DFT results

rhombohedral BeK₄P₂ in R3̄m was studied in HSE, where its volume equals 32.3 Å³/atom. Experiment gives it a volume of 32.36 Å³/atom (diffraction).
Within r²SCAN, trigonal In₂Rh₃Mg(101̄0) in P3̄m1 (thickness t = 11.6 Å) is found to have a mean distance to the nearest neighbour of 2.684 Å, a distance between the film's outermost nuclei of 10.37 Å and a shortest distance between two atoms of 2.601 Å.
tetragonal Sn₄IrCo₃Mg₄ in I4̄2m was studied in MACE-MPA-0 (machine-learned potential), where its volume equals 18.7 Å³/atom.
Within vdW-DF2, a neutral germanium monovacancy (site 1 of 2) in tetragonal Ir₄LaSrGe₄ in P4/mmm (30-site supercell) is found to have a density of states within about 0.4 eV of the Fermi level of 0.413 states/eV per atom.
A chlorine-for-sulfur substitution (next to 2 Cd and 2 Mg) in tetragonal ordered Mg₀.₂₅Cd₀.₇₅S in P4̄m2 (on 1 of 16 sublattice sites) was studied in r²SCAN, where its calculated widest gap near the Fermi level equals 1.856 eV and its calculated gap between filled and empty levels equals 0.000 eV.
Within GGA-PBEsol, rhombohedral RbCsHCl in R3m is found to have a shear modulus (Hill average) of 7.12 GPa, a Young's modulus (Hill average) of 17.92 GPa, an elastic constant C11 of 19.94 GPa, an elastic constant C12 of 7.24 GPa and an elastic constant C13 of 8.99 GPa.
triclinic Au₂SnF₈ in P1̄ was studied in OFR2 (remark: doubtful), where its mean electron mass equals 3.46 m_e.
Within PBEsol+DMFT, cubic PdCo₄Zr in F4̄3m is found to have a largest lasting moment of a d shell in the paramagnet of 0.715 μB and a largest instantaneous moment of a d shell of 1.574 μB.
orthorhombic NiRh₄Sr₂Sb₃ in C222 was studied in r²SCAN, where its density of states within about 0.4 eV of the Fermi level equals 0.707 states/eV per atom, its spin polarisation near the Fermi level equals -14.18 % and its largest spin moment on one atom equals 0.800 μB.
A tin-for-tantalum substitution in tetragonal NiTa₂O₆ (nickel tantalate) in P4₂/mnm (on 1 of 8 sublattice sites) was studied in r²SCAN+rVV10, where its net spin moment of the cell equals 7.013 μB and its largest spin moment on one atom equals 1.683 μB.
Neutral interstitial arsenic in half-Heusler lithium zinc arsenide in F4̄3m (48-site supercell) was studied in r²SCAN, where its largest shift of a host atom equals 1.193 Å.
monoclinic WYO₄(010) in C2/c (thickness t = 10.9 Å) was studied in SG4, where its density of states within about 0.2 eV of the Fermi level equals 0.516 states/eV per atom.
Within r²SCAN, a sheet of AlB2N3 in P63/mcm (2 layers) is found to have an electron affinity of 1.54 eV.
monoclinic AuPd₅(100) in C2/m (thickness t = 4.5 Å) was studied in r²SCAN, where its surface energy equals 1.44 J/m2.
Within HSE, orthorhombic HfNiAs₂(001) in Pnma (thickness t = 13.0 Å) is found to have a work function of 4.85 eV.
An oxygen-for-nitrogen substitution (site 2 of 4) in rhombohedral NbTi₄Zr₂N₇ in R3̄m (14.3% O doping) was studied in r²SCAN, where its lattice constant a equals 3.088 Å, its lattice constant c equals 53.18 Å, its mean distance from the doped site to its 6 nearest neighbours equals 2.225 Å and its change in volume per atom equals 0.537 %.
Within r²SCAN, D03 WTa₃ is found to have a volume of 17.4 Å³/atom.
A neutral yttrium monovacancy in a sheet of InYI₆ (32-site supercell) was studied in HSE, where its calculated widest gap near the Fermi level equals 1.508 eV, its calculated gap between filled and empty levels equals 1.508 eV, its net spin moment of the cell equals 3 μB and its largest spin moment on one atom equals 0.382 μB.
A bismuth-for-selenium substitution (site 3 of 4) in monoclinic ordered HfS₀.₈Se₀.₈Te₀.₄ in Cm (on 1 of 8 sublattice sites) was studied in PET-MAD-S 1.6+D3(BJ) (machine-learned potential), where its substitution energy equals 3.18 eV.
Au7Cd3 in C2/m was studied in N12, where its density of states within about 0.4 eV of the Fermi level equals 0.279 states/eV per atom.
An yttrium-for-strontium substitution (site 1 of 2) in rhombohedral Sr₃SbO₆ in R3̄ (on 1 of 12 sublattice sites) was studied in HSE, where its density of states within about 0.4 eV of the Fermi level equals 0.502 states/eV per atom.
A neutral C interstitial in ScHf3Zn8 in P3m1 (36-atom cell, from the pure elements) was studied in r²SCAN, where its defect formation energy equals 0.94 eV.
Within r²SCAN, tetragonal Al₅Ir₄Nb(110) in P4/mmm (thickness t = 6.3 Å) is found to have a surface energy of 2.18 J/m2.
Within HSE, a zinc-for-indium substitution (next to 2 As and 2 P) in monoclinic Ga₃In₃PAs₅ in Pm (on 1 of 6 sublattice sites) is found to have a calculated widest gap near the Fermi level of 0.942 eV and a calculated gap between filled and empty levels of 0.000 eV.
Within r²SCAN, the (100) surface of Y4CoAg in C2/c (4.1 Å film) (remark: doubtful: it includes the strain energy of another functional's geometry) is found to have a surface energy of 1.33 J/m2.
ScAg3As2O7N in Cm (close pair) was studied in GGA-PBEsol, where its calculated gap between filled and empty levels equals 0.087 eV.
A neutral selenium-on-bismuth antisite in triclinic BiBaSe₃ in P1̄ (30-atom supercell, referenced to the pure elements) was studied in SCAN+rVV10 (remark: doubtful: it includes the strain energy of another functional's geometry), where its defect formation energy equals 1.62 eV.
Within HSE, a neutral aluminum monovacancy (site 2 of 7) in monoclinic Al₇As₂Sb₅ in Cm (42-site supercell) (remark: doubtful: a hybrid seldom loses a moment, so this one has probably kept a false state from its start) is found to have a calculated gap between filled and empty levels of 0.000 eV, a net spin moment of the cell of 0.000 μB and a largest spin moment on one atom of 0.311 μB.
orthorhombic ordered In₀.₂₅Al₀.₇₅P₀.₅Sb₀.₅ in Cmm2 was studied in MACE-MPA-0 (machine-learned potential), where its bulk modulus equals 65 GPa.
Within r²SCAN, orthorhombic MoTi(100) in Pmmn (thickness t = 8.9 Å) is found to have a mean distance to the nearest neighbour of 2.603 Å, a distance between the film's outermost nuclei of 6.873 Å and a shortest distance between two atoms of 2.522 Å.
Within r²SCAN, cubic CrK₃H₆(110) in Fm3̄m (thickness t = 8.9 Å) is found to have an electron affinity of 1.63 eV.
A neutral niobium monovacancy (site 6 of 7) in orthorhombic W₃Nb₁₃ in Amm2 (32-site supercell) was studied in r²SCAN+D3(BJ)-ATM, where its density of states within about 0.4 eV of the Fermi level equals 1.076 states/eV per atom.